First-principles data

r²SCANh run on tetragonal Al7Cu16In8ReS32 (P-4) finished: calculated band gap = 1.28 eV
r²SCAN run on trigonal NOTi6 (P-31c), (10-10) facet finished: surface energy = 2.15 J/m2
the study of a defect (r²SCAN+rVV10, against HSE06's band edges) run on MgZnSn2As4 (I-4), Se on As's site finished: defect's formation energy in mid-gap, under the growth that favours it = 0.96 eV
r²SCAN run on InGa6Al5O18 (P3) finished: volume = 9.4 Å³/atom
r²SCAN+rVV10 run on hexagonal CsIXe34 (P-6m2), (11-20) facet finished: surface energy = 0.08 J/m2
r²SCAN run on CdZnBe2Te4 (I-4) finished: density = 5.47 g/cm³, energy above competing phases = 23 meV/atom, cohesive energy = 2.90 eV/atom
r²SCAN+U run on monoclinic Ba5Mn5O48S12Tl2 (P2) finished: formation energy = -2.04 eV/atom
r²SCAN run on hexagonal N3Ta2 (P63/mmc), (0001) facet finished: surface energy = 0.04 J/m2
HSE run on tetragonal Ge7HfSe16 (P-4) finished: calculated band gap = 2.01 eV
r²SCAN+rVV10 run on monoclinic FHgI (P21/m), (0 0 1) facet (remark: about 1.1 eV more on a face of like energy) finished: semilocal electron affinity = 5.06 eV, semilocal ionisation energy = 6.15 eV
r²SCAN+rVV10 run on tetragonal Bi2Na (P4/nmm) finished: volume = 36.8 Å³/atom
r²SCAN run on orthorhombic As3BaFeRh3 (Cmme) finished: shear modulus = 45 GPa, Young's modulus = 118 GPa
HSE run on trigonal Cl2GeMgSe (P3m1) finished: calculated least direct gap = 3.24 eV, calculated band gap with spin-orbit coupling = 2.87 eV
RPBE run on monoclinic CsN40Si20Ti2W8 (Pm), (0 1 0) facet, slab: large finished: adsorption energy of O by RPBE = 3.33 eV
LDA run on RbBa4O4 (I4/m), compare: mixture finished: volume in LDA = 23.46 Å³ per atom, formation energy in LDA = -2.415 eV per atom, largest moment on an atom in LDA = 0.00 μB
HSE run on Cu3VO4 (I-42m) finished: calculated least direct gap = 1.98 eV, density = 5.35 g/cm³, energy above competing phases = 70 meV/atom [expt.: optical gap 1.17 eV (roughly, at an unstated temperature, by diffuse reflectance, on a powder)]
HSE run on WTe2 (R3m) finished: calculated band gap = 1.38 eV [expt.: WTe2 (6-layer polytype, Pmn21): band gap 0.03 eV (film, doped, 2 layers, 10 K, ARPES)]
HSE run on triclinic ClCu7LiMo3O20 (P1) (remark: the magnetic order is undecided) finished: magnetic moment = 0.03 μB/atom
r²SCAN+rVV10 run on Sn5GeO12 (Pmmm) finished: bulk modulus = 217 GPa
r²SCAN run on orthorhombic ordered Zr0.25Ti0.75N (Cmmm) finished: elongation of the equilibrium shape = 1.03, flatness of the equilibrium shape = 1, mean surface energy of the equilibrium shape = 1.46 J/m², formation energy of a 5 nm particle = -1.754 eV per atom, sphericity of the equilibrium shape = 0.81
r²SCAN run on orthorhombic HfKS4Y (Pmma), (0 0 1) facet finished: surface energy = 0.19 J/m2
r²SCAN+rVV10 run on orthorhombic CsCuTe3Th (Cmcm) finished: volume = 35.9 Å³/atom
r²SCAN run on Ag10Ru(PO4)4F (C2) (remark: the magnetic order is undecided) finished: magnetic moment = 0.09 μB/atom
GGA-PBEsol run on Cr4C3N (P-6m2) finished: density = 6.73 g/cm³, energy above competing phases = -18 meV/atom, states at Fermi level = 0.29 per eV per atom